Computed values

When caesium metaarsenite in I-4 is calculated with HSE, the calculated Eg^dir is 4.69 eV.
When Hg4As2ICl in Pmma is calculated with HSE, the calculated Eg^dir is 1.35 eV.
When CuPt-type In0.5Ga0.5As is calculated with HSE, the calculated Eg^dir is 0.43 eV. Experimentally, In0.5Ga0.5As (alloy, F-43m) has a band gap of 0.72 eV (polycrystal, 300 K, direct, n = 5e16 to 2.5e18 cm-3, photoconductivity).
When KCu3S2 in P-3m1 is calculated with r2SCAN+rVV10, the calculated Eg^dir is 1.58 eV. Measurements on KCu3S2 (C2/m) find a band gap of 1.46 eV (powder, UV-vis absorption).
We ran HSE on ZnAlSbTe in Cc and found that its calculated Eg^dir is 2.13 eV.
We ran HSE on RbIn2AsF6 in F-43m and found that its calculated Eg^dir is 2.25 eV.
We ran HSE on rubidium niobate in Pbcm and found that its calculated Eg^dir is 5.40 eV.
When BiBrF2 in Aem2 is calculated with HSE, the calculated Eg^dir is 2.70 eV.
We ran r²SCAN on Ca4NiO6 in R-3c and found that its calculated Eg^dir is 1.80 eV.
When SrHgO2 in R-3m is calculated with HSE, the calculated Eg^dir is 4.26 eV, the calculated Eg (with SOC) is 3.97 eV, the mass density is 6.52 g/cm^3 and the formation energy with respect to competing phases is -193 meV atom⁻¹.
When Dion–Jacobson layered perovskite CsBa2Ta3O10 is calculated with HSE, the calculated Eg^dir is 3.81 eV.
When LiBa2SbTe in P-6m2 is calculated with HSE, the calculated Eg^dir is 1.77 eV.
We ran HSE on Li2MgZnSb2 in I-42d and found that its calculated Eg^dir is 1.53 eV.
We ran HSE on magnesium antimonate in P-31m and found that its calculated Eg^dir is 4.47 eV, its mass density is 5.74 g/cm^3 and its formation energy with respect to competing phases is 66 meV atom⁻¹. When MgSb2O6 (P42/mnm) is measured, the optical gap is 4.05 eV (the middle of three measurements from 3.86 to 4.3 eV, at an unstated temperature). When MgSb2O6 (bystromite, P42/mnm) is measured, the density is 5.7 g/cm³.
We ran HSE on perovskite lanthanum tungsten nitride and found that its calculated Eg^dir is 2.26 eV. As measured, LaWN3 (R3c) has a smallest direct gap of 2.2 eV (powder).
We ran HSE on potassium iodate in R3c and found that its calculated Eg^dir is 3.95 eV and its calculated Eg (with SOC) is 3.74 eV. When KIO3 (P1) is measured, the optical gap is 4.02 eV (single crystal, 298 K, optical absorption edge).
We ran r²SCAN on RbAuN4 in I4/mmm and found that its calculated Eg^dir is 2.23 eV.
We ran HSE06+D3 on zirconium(III) chloride in C2/m and found that its calculated Eg^dir is 1.46 eV, its mass density is 3.31 g/cm^3 and its formation energy with respect to competing phases is 6 meV atom⁻¹. In experiments on ZrCl3 (phase not stated), the density is 3 g/cm³ (291 K).
We ran HSE on Tl3InMo2O8 in C2 and found that its calculated Eg^dir is 3.17 eV and its calculated Eg (with SOC) is 3.07 eV.
When Tl2SrHfS4 in C2/c is calculated with HSE, the calculated Eg^dir is 2.43 eV.
When Fr2YAcS4 in R-3m is calculated with r²SCAN, the calculated Eg^dir is 2.93 eV.
When Ba3TiO4(O2) in P4/mmm is calculated with HSE, the calculated Eg^dir is 3.24 eV.
When Ba2(O2)F2 in C2/m is calculated with r²SCAN, the calculated Eg^dir is 3.86 eV.
We ran r2SCAN+rVV10 on TaSbO4 in C2/c and found that its calculated Eg^dir is 2.95 eV. Experiment gives TaSbO4 (Pna21) a band gap of 3.7 eV (powder, diffuse reflectance).